Simulation summary

Task: estimate the r²SCAN result for trigonal Zn3GdO4 in P-3m1.
Answer: crystallographic density Dx 6.09 g/cm³, decomposition energy ΔEd (compound minus competing phases) 168 meV/atom, cohesive energy Ec 4.49 eV per atom and density of states at the Fermi energy 0.08 per eV per atom

Task: estimate the HSE06 result for orthoferrite FeYO3.
Answer: HSE06 mean altermagnetic band splitting 0.019 eV

When Mn2FeGa (tetragonal Heusler (D0_22-type), I4/mmm) is measured, the saturation moment per atom is 0.1775 μB (5 K, magnetometry).
Task: estimate the r²SCAN result for tetragonal Mn2FeGa in I-4m2.
Answer: magnetic moment per atom 0.2 Bohr magnetons per atom

Q: What does r2SCAN+rVV10 give for Pd2O(SO4) in I41/a?
A: The ΔEf is -1.0 eV per atom.

Q: What does r2SCAN+rVV10 give for orthorhombic Sn2SiO6 in Pnnm?
A: The ΔEf is -2.2 eV per atom.

Q: What does r²SCAN give for the monoclinic As2O3F4 (11-1) surface in C2/c?
A: The specific surface energy is 0.0 J/m2.

Q: What does r²SCAN give for orthorhombic PtSrSe2 in Immm?
A: The crystallographic density Dx is 7.63 g/cm³, the decomposition energy ΔEd (compound minus competing phases) is 213 meV/atom and the cohesive energy Ec is 4.31 eV per atom.

Task: estimate the r2SCAN+U result for monoclinic Mo8O21 in Pc.
Answer: cell volume per atom 14 Å^3/atom

Task: estimate the r²SCAN result for orthorhombic VAg3O4 in P2_12_12_1.
Answer: ΔEf -1.2 eV per atom

Q: What does r2SCAN+U give for tetragonal CoLiF4 in I4_1md?
A: The maximum altermagnetic spin splitting is 0.27 eV, the average AM spin splitting is 0.061 eV and the energy of the lowest non-altermagnetic order relative to the lowest altermagnetic order is 6.1 meV per magnetic atom.

Task: estimate the r²SCAN result for Zn3MoO5 in P1 (remark: the magnetic order is undecided).
Answer: magnetic moment per atom 0.0 Bohr magnetons per atom

Task: estimate the PBEsol result for tetragonal Pd5VTe2 in I4/mmm.
Answer: ΔEf -0.3 eV per atom

Q: What does r2SCAN+rVV10 give for monoclinic Ta2Se5 in P2_1/m (spin-paired calculation)?
A: The ΔEf is -0.8 eV per atom.

Q: What does HSE06 give for cubic TcCa6O8 in Fm-3m?
A: The computed band-gap energy is 3.4 eV.

Q: What does r2SCAN+rVV10 give for trigonal BiGeNbSe6 in P-31m?
A: The ΔEf is -0.4 eV per atom.

Q: What does r2SCAN+U+rVV10 give for monoclinic SnTiO2 in P2/m?
A: The ΔEf is -2.4 eV per atom.

Task: estimate the r²SCAN result for orthorhombic Al3BeMn7CrB8 in Pmm2.
Answer: computed band-gap energy 0.0 eV

As measured, YAuGe (P63mc) has a band gap of 0 eV (a metal, no gap).
Q: What does r²SCAN give for YAuGe in P63mc?
A: The computed band-gap energy is 0.0 eV.

Q: What does r²SCAN give for orthorhombic CuLaSrN2 in Cmmm?
A: The cell volume per atom is 18 Å^3/atom.

Task: estimate the r2SCAN+U result for Mg2CrWO6 in P1.
Answer: crystallographic density Dx 6.10 g/cm³ and decomposition energy ΔEd (compound minus competing phases) 82 meV/atom

Q: What does diffusion Monte Carlo on cohesion (with LDA's fixed nodes) give for tetragonal CaC2 in P4_2/mnm?
A: The DMC atomization energy per atom is 5.80 eV per atom.

Q: What does r2SCAN+rVV10 give for orthorhombic AlZr2Sb2 in Immm?
A: The cell volume per atom is 22 Å^3/atom.

Q: What does r2SCAN+rVV10 give for monoclinic AlSi2Bi in C2/m (spin-paired calculation)?
A: The crystallographic density Dx is 5.32 g/cm³, the cohesive energy Ec is 3.91 eV per atom and the density of states at the Fermi energy is 0.244 per eV per atom.

Task: estimate the PBEsol result for tetragonal AuPd6CoSe4S4 in P-4.
Answer: B0 115 GPa